DFT results

When a film of Bi2OS2(001) (P4/nmm) on BaMoO4(001) (I41/a) is calculated with r²SCAN+rVV10, the work of separation is 0.534 J/m², the shortest distance across is 2.83 Å and the interface dipole is 0.206 eV.
When R-3m NiCl2(0001) on P63/mmc Zr2N2S(0001) is calculated with r²SCAN+rVV10 with HSE06 band edges, the valence offset (film less substrate) is -2.70 eV and the conduction offset (film less substrate) is 0.108 eV.
When the RbO(001) (Immm)/CuInSe2(110) (I-42d) interface is calculated with r²SCAN+rVV10 with HSE06 band edges, the valence offset (film less substrate) is 0.292 eV and the conduction offset (film less substrate) is 3.05 eV.
We ran r²SCAN+rVV10 on a film of RuAl(100) (Pm-3m) on GaP(110) (F-43m) (remark: this method failed a lab check: work of separation) and found that its work of separation is 4.29 J/m².
When a film of InNbO4(010) (P2/c) on BeS(110) (F-43m) is calculated with r²SCAN+rVV10, the work of separation is 0.858 J/m², the shortest distance across is 1.60 Å and the interface dipole is -1.78 eV.
We ran r²SCAN+rVV10 with HSE06 band edges on Ni(111)/La-ended X1 oxyorthosilicate-type La2SiO5(010) and found that its electron barrier is 2.45 eV.
When the Pb3O4(100) (Pbam)/GaAs(110) (F-43m) interface is calculated with r²SCAN+rVV10 with HSE06 band edges, the valence offset (film less substrate) is -0.649 eV and the conduction offset (film less substrate) is -0.213 eV.
We ran r²SCAN+rVV10 on a film of NaCl(100) (Fm-3m) on PtP2(100) (Pa-3) and found that its work of separation is 0.418 J/m², its shortest distance across is 2.86 Å and its interface dipole is -0.867 eV.
When the AlAs(110) (F-43m)/CuInSe2(110) (I-42d) interface, fit 2 is calculated with r²SCAN+rVV10 with HSE06 band edges, the valence offset (film less substrate) is -0.357 eV and the conduction offset (film less substrate) is 0.882 eV.
When I4/mcm KN3(112) on Fd-3m Si(100), fit 2 is calculated with r²SCAN+rVV10, the work of separation is 0.647 J/m², the shortest distance across is 1.89 Å and the interface dipole is -2.89 eV.
When Fm-3m TiC(100) on Cmc21 Rb2S3(110) is calculated with r²SCAN+rVV10, the shortest distance across is 1.78 Å and the interface dipole is 1.10 eV.
We ran r²SCAN+rVV10 with HSE06 band edges on Rh(001) on SrO(001) (rock salt structure) and found that its electron barrier is 2.46 eV.
When a film of FeS2(100) (Pa-3) on Ge(100) (Fd-3m) is calculated with r²SCAN+rVV10, the work of separation is 1.34 J/m², the shortest distance across is 2.40 Å and the interface dipole is 0.362 eV.
We ran HSE06 with r²SCAN's spin-orbit shift on a WS2/ZrSe3 heterobilayer and found that its calculated lower sheet's gap is 1.22 eV and its calculated upper sheet's gap is 2.04 eV.
We ran r²SCAN+rVV10 with HSE06 band edges on Pm-3m NiAl(110) on Fm-3m MnO(100) (remark: this method failed a lab check: a barrier's change between two metals on one substrate) and found that its electron barrier is 1.37 eV and its hole barrier is 1.64 eV.
When a film of NiSi(001) (Pnma) on ScAlN2(010) (Pmc21) [wurtzite (10-10)] is calculated with r²SCAN+rVV10, the shortest distance across is 1.78 Å and the interface dipole is 2.50 eV.
When TaC(100) (Fm-3m)/ZrSiO4(100) (I41/amd) is calculated with r²SCAN+rVV10 with HSE06 band edges (remark: this method failed a lab check: a barrier's change between two metals on one substrate), the electron barrier is 1.59 eV and the hole barrier is 4.90 eV.
When P63/mmc Zr(0001) on P-3m1 Co2AlSi2(0001), fit 3 is calculated with r²SCAN+rVV10, the work of separation is 3.97 J/m², the shortest distance across is 2.54 Å and the contact potential is -0.848 eV.
When Cmcm Pd3Te2(010) on P4mm PbTiO3(100) is calculated with r²SCAN+rVV10, the shortest distance across is 2.33 Å and the interface dipole is 0.00142 eV.
When the La2Hf2O7(110) (Fd-3m)/Sb2Te3(0001) (R-3m) interface is calculated with r²SCAN+rVV10 with HSE06 band edges, the valence offset (film less substrate) is -1.88 eV and the conduction offset (film less substrate) is 3.82 eV.
We ran r²SCAN+rVV10 with HSE06 band edges on a LaOCl/GaGeTe heterobilayer and found that its electron barrier from the lower sheet into the upper is 1.54 eV.
Experimentally, HfMn6Sn6 (P6/mmm) has an ordered moment of 2.18 μB (powder, for Mn, 2 K, neutron diffraction). We ran DFT (r2SCAN) on HfMn6Sn6 (P6/mmm) and found that its largest atomic moment is 3.59 μB, its magnetisation is 0.00 T, its size of the spin polarisation at Fermi level is 0.00 % and its lead of parallel spins over the best other order is -29 meV per magnetic atom.
We ran r²SCAN+rVV10 on a film of ThP(100) (Fm-3m) on Ag3PO4(100) (P-43n) and found that its shortest distance across is 2.23 Å and its interface dipole is -2.27 eV.
We ran r²SCAN+rVV10 on a film of V(100) (Im-3m) on Ca(100) (Fm-3m) and found that its work of separation is 1.50 J/m², its shortest distance across is 2.91 Å and its contact potential is 1.14 eV.